Compound; Symmetry; Case; Functional; Remark; Result; experiment
rutile chromium dioxide; -; -; DFT (LDA); not the ground state; total magnetic moment per atom 0.00 Bohr magnetons per atom; saturation moment per atom = 0.69 μB (low-temperature saturation value)
CaPd₃Au₂; Cmmm, #65; -; DFT-PBEsol; -; N(E) within ~0.4 eV of EF 0.569 states/eV per atom; -
TaTiNbAu; P4mm, #99; -; SOGGA11; -; lowest optical phonon frequency at Γ (imaginary shown as negative) 87.86 cm^-1; -
Sn₆Si₃Ge; R3m, #160; at 6 GPa; PET-OMAD-S (machine-learned potential); -; volume per atom 26.1 Å^3/atom; -
Au₂MgZn; P4/mmm, #123; -; DFT-PBEsol; without LO-TO splitting; highest optical phonon frequency at Γ 254 cm^-1; -
AgPbTeF; P4/nmm, #129; at 6 GPa; DFT (r2SCAN); -; relative change in volume ΔV/V0 -8.504 %; -
CsHO; Cmc2₁, #36; on the lattice of RbHO; DFT-PBEsol; -; "lowest optical phonon frequency at Γ (imaginary shown as negative) 79.86 cm^-1; mean electronic dielectric constant ε∞ 3.454; static refractive index n(0) averaged over directions 1.859"; -
Ba₂Cu₃S₅; Cmmm, #65; -; hybrid DFT (HSE06); -; volume per atom 24.3 Å^3/atom; -
PO₂; C2, #5; -; vdW-DF-cx; doubtful: it relaxed to a cell whose proportions differ from the given one's by over 8%; volume per atom 13.6 Å^3/atom; -
NbZr₂C; Cmcm, #63; -; DFT (r2SCAN); -; N(E) within ~0.2 eV of EF 0.806 states/eV per atom; -
Sr4Te3; R-3m; -; DFT (r2SCAN); without LO-TO splitting; highest optical phonon frequency at Γ 151 cm^-1; -
CsRbLiInH₆; P3m1, #156; +0.8% biaxial strain in the (0001) plane; hybrid DFT (HSE06); -; theoretical smallest valence-to-conduction band gap at the same k-point 2.695 eV; -
Ga₅P₃Sb₂; R3m, #160; -; HISS; -; CBM effective mass 0.17 m₀; -
copper aluminum ditelluride; Pm, #6; at 2 GPa; PET-OMAD-S+D3(BJ) (machine-learned potential); without LO-TO splitting; highest optical phonon frequency at Γ 368 cm^-1; -
chalcopyrite zinc silicon nitride; -; -; TPSS; -; harmonic mean of the directional hole effective masses 1.129 m₀; -
PdGaO₂; R3̄m, #166; -; DFT (r2SCAN); -; ρλ along the c-axis 326.4 10⁻¹⁶ Ω m²; -
C₂CdN₂S₂; P2₁/c, #14; -; HSE12s; -; theoretical electronic band gap 4.22 eV; -
NbRuSi; I4mm, #107; -; AM05; -; ΔHf -0.61 eV per atom; -
TlIn₃H₄Se₄; P1, #1; on the lattice of TlIn3H4S4; HISS; -; theoretical electronic band gap 2.77 eV; -
scandium niobate; P2₁/c, #14; -; hybrid DFT (HSE06); -; "calculated density 4.735 g/cm3; average distance from each atom to its closest neighbor 1.979 Å; a-axis lattice constant 5.688 Å; lattice constant b 4.772 Å; c-axis length 5.672 Å; interaxial angle β in the conventional cell 113.1 deg"; -
Sc₂TeSe; P6̄m2, #187; +3% uniaxial strain along [0001]; PET-OMAD-S (machine-learned potential); -; volume per atom 22.2 Å^3/atom; -
Cs₂NaZnF₆; Fm3̄m, #225; -; OFR2; doubtful: the average over energy may be far from the value at the Fermi level itself, and can even change the other way; N(E) within ~0.2 eV of EF 0.906 states/eV per atom; -
AlBN₂; R3m, #160; -0.8% uniaxial strain along [0001]; DFT (LDA); -; volume per atom 8.0 Å^3/atom; -
3R-tungsten disulfide; -; +4.5% biaxial strain in the (0001) plane; PET-OMat-S+D3(BJ) (machine-learned potential); -; "mean κ_lat (T = 300 K) 77.86 W/(m·K); phonon thermal conductivity κph in the plane normal to c at 300 K 115.3 W/(m·K); lattice thermal conductivity κL along c at 300 K 2.921 W/(m·K); mean phonon thermal conductivity κph at 300 K, excluding phonon-isotope scattering 98.33 W/(m·K)"; unstrained WS2 (P63/mmc): thermal conductivity = 53 W/(m K) (bilayer), thermal conductivity = 124 W/(m K) (in the basal plane, 295 K), thermal conductivity = 1.7 W/(m K) (along c, 295 K)
BaHfAs₂; R3̄m, #166; -; OFR2; -; volume per atom 25.8 Å^3/atom; -
CaLaLiS₃; C2/m, #12; -; GAM; -; harmonic mean of the directional hole effective masses 1.669 m₀; -
Cd₂PtAg; P4/mmm, #123; on the lattice of Mg2PtAg; DFT-PBEsol; -; ρλ along the c-axis 8.775 10⁻¹⁶ Ω m²; -
Sr₃CaBr₈; I4/mmm, #139; -; HSE12s; doubtful; harmonic mean of the directional hole effective masses 0.791 m₀; -
Y₃Sc₂InN₆; C2/m, #12; +3.6% uniaxial strain along [010]; DFT (r2SCAN); -; "distance from scandium to the furthest atom in its first coordination sphere 2.467 Å; ⟨ε⊥⟩ -0.759 %"; -
Li₂MnSnSe₄; I4̄, #82; +3% biaxial strain in the (001) plane, other dimensions held; TASK; -; total magnetic moment per atom 0.00 Bohr magnetons per atom; -
MgLa₂SnO₆; R3̄, #148; -; PBEsol+D3(BJ); -; theoretical smallest valence-to-conduction band gap at the same k-point 4.318 eV; -
KAs; Cmcm; -; DFT (r2SCAN); -; N(E) within ~0.2 eV of EF 0.331 states/eV per atom; -